DFT results

crystal & symmetry & method & volume [Å³/atom] & experimental value \\
\hline
Pd$_2$PtIn & Pmmn & DFT (r2SCAN) & 16.1 & - \\
LaYCl$_6$ & R$\bar{3}$ & r²SCAN+rVV10 & 29.3 & - \\
Ca$_3$Ni$_4$Ga$_7$ & C2/m & DFT (r2SCAN) & 16.8 & - \\
Ca2FeIrO6 & P21/c & r²SCAN+U & 11.4 & - \\
GdCuPb & P6$_3$mc & DFT (r2SCAN) & 22.8 & - \\
MnRuIrGa & F$\bar{4}$3m & DFT (r2SCAN) & 13.5 & - \\
CsPuVI$_6$ & P312 & r²SCAN+U & 50.4 & - \\
ScRhPtIn & I$\bar{4}$m2 & DFT (r2SCAN) & 16.8 & - \\
Zr$_3$Pd$_3$Bi$_4$ & I$\bar{4}$3d & DFT (r2SCAN) & 22.3 & - \\
C14H14FeO7 & P21 & r²SCAN+rVV10 & 9.6 & - \\
ScMg3Ag2 & Pmc21 & DFT (r2SCAN) & 20.2 & - \\
NiMn$_3$(PO$_4$)$_4$ & Pm & r²SCAN+U & 11.1 & - \\
ZrIr & Pm-3m & DFT (r2SCAN) & 17.9 & volume 18.26 Å³/atom (diffraction) \\
KTlSiF$_6$ & P312 & DFT (r2SCAN) & 17.8 & - \\
NaLiMgGe & F$\bar{4}$3m & DFT (r2SCAN) & 18.5 & - \\
La$_3$Ir$_2$O & C2/c & DFT (r2SCAN) & 23.8 & - \\
Ta2CSe2 & R-3m & r²SCAN+rVV10 & 17.4 & - \\
NbIr & P4/mmm & DFT (r2SCAN) & 15.8 & volume 15.68 Å³/atom (diffraction) \\
Ca$_2$YCu$_4$Ge$_4$ & Immm & DFT (r2SCAN) & 17.8 & - \\
Li$_3$Mg$_2$ReO$_6$ & C2/m & DFT (r2SCAN) & 9.2 & - \\
RhPb & P6/mmm & DFT (r2SCAN) & 20.9 & volume 20.61 Å³/atom (diffraction) \\
Pd$_6$Al$_2$P & P$\bar{6}$2m & DFT (r2SCAN) & 14.4 & - \\
VNi$_6$Ga & P4/mmm & DFT (r2SCAN) & 10.9 & - \\
Li2(OH)At & Pnma & DFT (r2SCAN) & 20.2 & - \\
V$_2$PtGe & P4/mmm & DFT (r2SCAN) & 14.3 & - \\
Rb3Na3MgBr8 & R-3m & r²SCAN+rVV10 & 33.0 & - \\
HfCuGa & P6$_3$mc & DFT (r2SCAN) & 16.1 & - \\
CeIn$_3$Cl$_6$ & P2$_1$/c & r²SCAN+U & 32.7 & - \\
Cs$_2$Li$_2$CoO$_4$ & P$\bar{1}$ & r²SCAN+U & 16.6 & - \\
UBi$_{2}$BaS$_{6}$ & No. 148 & r²SCAN+rVV10 & 31.4 & - \\
C$_{24}$H$_{16}$FeN$_{10}$Se$_2$ & P$\bar{1}$ & r²SCAN+rVV10 & 10.7 & - \\
Cs$_3$FeBr$_5$ & I4/mcm & r²SCAN+U+rVV10 & 38.1 & - \\